HISS predicts that Al4BNP4 (R3m) has a calculated direct gap Eg,dir of 1.756 eV and a harmonic mean of the directional hole effective masses of 0.425 m0. evGW0@PBEsol predicts that Li3Sb (Fm-3m) (+2% biaxial strain in the (001) plane) has a calculated direct gap Eg,dir of 3.068 eV. In experiments on Li3Sb (Fm-3m), the smallest direct gap is 3.1 eV (film, optical). TASK gives SnPbTeSe (P21/m) (+1.2% shear, axes [100] and [010]) a calculated direct gap Eg,dir of 0.879 eV. HSE06+D3 gives ScHAt2 (P63/mmc) a calculated direct gap Eg,dir of 2.911 eV. DFT-LDA gives CsIF6 (R-3) (under biaxial strain of -1% in the (10-10) plane) a calculated direct gap Eg,dir of 3.768 eV. hybrid DFT (HSE06) predicts that Li3FrS2 (P-3m1) (under biaxial strain of +1% in the (10-10) plane) has a calculated direct gap Eg,dir of 3.679 eV. HISS predicts that LuYO3 (Pnma) (under biaxial strain of +4.5% in the (001) plane) has a calculated direct gap Eg,dir of 6.547 eV. mBJ predicts that Mg4SSe3 (Pm-3m) (ε_[110] = -0.8%, uniaxial) has a calculated direct gap Eg,dir of 2.882 eV.